DFT results

rutile (TiO2) by revPBE+D3 (remark: of the electrons alone, at long wavelengths) → index of refraction (n) 2.79, Δn 0.241 [experiment: refractive index 2.903 (rutile, at 589 nm, higher of two principal indices), size of the birefringence 0.287 (rutile, mean value)]
zircon-type HoVO4 by rev-vdW-DF2 → formation energy per atom -3.21 eV per atom
diamond-cubic Ge (space group No. 227) by r2SCAN → E_coh 3.88 eV per atom [experiment: cohesive energy 3.9 eV per atom (diamond)]
full-Heusler Co2TiSn by vdW-DF-cx → mean atomic volume 13.6 A^3/atom [experiment: volume 14.02 Å³/atom (diffraction)]
YCrO4 (space group No. 141) by revPBE+D3 (remark: D3 may have made this false) → magnetic moment per atom 0.17 μB/atom
ordered Ba0.5Sr0.5TiO3 (space group No. 225) by vdW-DF3-opt2 → formation energy per atom -3.39 eV per atom
O'3-NaNiO2 by BEEF-vdW → orientation-averaged shear modulus G 65.3 GPa, polycrystalline Young's modulus E 162 GPa, isotropic transverse contraction ratio 0.244, C11 150 GPa, C12 75.8 GPa, C13 51.5 GPa
BaZnF4 (space group No. 36) by BLYP (remark: of the electrons alone, at long wavelengths) → index of refraction (n) 1.56, Δn 0.0380 [experiment: refractive index 1.5144 (at 589 nm, middle principal value)]
pyrite-type NiS2 by r2SCAN, Reuss's bound at 300 K → incompressibility 89 GPa [experiment: bulk modulus 109 GPa (vaesite, linear P-V fit to 4 GPa, static compression)]
rock-salt AgCl (space group No. 225) by SCAN → lattice constant a 5.528 Å [experiment: a = 5.549 Å (chlorargyrite)]
orthorhombic OsB2 (space group Pmmn) by BLYP → C33 650 GPa, C44 156 GPa, C66 177 GPa
Hg7InS6Cl5 (space group No. 2) by PBE0 → theoretical direct band gap 3.26 eV
cubic Laves phase ScNi2 by r2SCAN+rVV10 → lattice constant a 6.826 Å [experiment: a = 6.906 Å (diffraction)]
Ba3Ho2P4S16 (space group No. 60) by r2SCAN+D3 → lattice constant a 19.075 Å, lattice constant b 10.231 Å, unit-cell edge length c 12.572 Å [experiment: a = 19.088, b = 10.248, c = 12.565 Å (293 K, diffraction, on the paper's own axes)]
cubic VN by rev-vdW-DF2 → mean atomic volume 8.6 A^3/atom [experiment: volume 8.77 Å³/atom (diffraction)]
gamma-Ni31Si12 by BLYP → mean atomic volume 11.6 A^3/atom [experiment: volume 11.01 Å³/atom (diffraction)]
rock-salt LaP (space group Fm-3m) by HSEsol → formation energy per atom -1.77 eV per atom [experiment: formation enthalpy -72.2 kcal/mol (NaCl type)]
rock-salt ZrC (space group Fm-3m) by PBEsol → mean atomic volume 12.7 A^3/atom [experiment: volume 12.98 Å³/atom (298 K, diffraction)]
defect chalcopyrite HgGa2S4 (space group I-4) by LAK → mean atomic volume 23.8 A^3/atom [experiment: volume 22.21 Å³/atom (diffraction)]
rock-salt YSb (space group Fm-3m) by r2SCANh → mean atomic volume 29.9 A^3/atom [experiment: volume 29.28 Å³/atom (diffraction)]
CaFeSi2O6 (space group No. 15) by BEEF-vdW → lattice constant a 10.022 Å, lattice constant b 9.088 Å, unit-cell edge length c 5.284 Å, β 104.33 degrees [experiment: a = 9.845, b = 9.029, c = 5.245 Å (single crystal, 298 K, single-crystal X-ray diffraction, on the paper's own axes)]
LiNiPO4 (space group No. 62) by AM05 → theoretical band gap 1.03 eV [experiment: optical gap 5.1 eV (powder, main absorption edge in diffuse reflectance)]
Cr3Ir (space group Pm-3n) by r2SCAN+D3 → mean atomic volume 12.9 A^3/atom [experiment: volume 12.85 Å³/atom (diffraction)]
IrSe2 (space group Pnma) by r2SCAN, corrected for spin-orbit coupling → formation energy per atom -0.41 eV per atom
CrC6O6 (space group No. 62) by rVV10 → theoretical direct band gap 3.29 eV
Hg3Se2Br2 (space group No. 12) by PBE0 → mean atomic volume 31.5 A^3/atom [experiment: volume 28.79 Å³/atom (diffraction)]
B2 ScIr (space group Pm-3m) by PET-MAD (a learned potential that was trained on r2SCAN), at its own relaxed structure and not DFT's → mean atomic volume 16.6 A^3/atom [experiment: volume 16.48 Å³/atom (diffraction)]
ZnMn2O4 (space group No. 141) by PBE → spin contribution to the Mn magnetic moment 3.10 μB
Ag8SiS6 (space group Pna21) by r2SCAN+D3 → lattice constant a 14.971 Å, lattice constant b 7.371 Å, unit-cell edge length c 10.470 Å [experiment: a = 15.024, b = 7.428, c = 10.533 Å (diffraction, on the paper's own axes)]
CdSiP2 (space group No. 122) by r2SCAN+D4 → incompressibility 85 GPa [experiment: bulk modulus 97 GPa (chalcopyrite)]
CsSbS2 (space group No. 14) by r2SCAN → lattice constant a 7.840 Å, lattice constant b 9.904 Å, unit-cell edge length c 7.125 Å [experiment: a = 7.715, c = 7.059 Å (structure determination, on the paper's own axes)]
Ba3P3O10Cl (space group No. 29), at the r²SCAN equilibrium geometry by r2SCAN with independent particles and HSE06's gap, where absorption reaches 1 per μm → theoretical optical gap E_opt 7.68 eV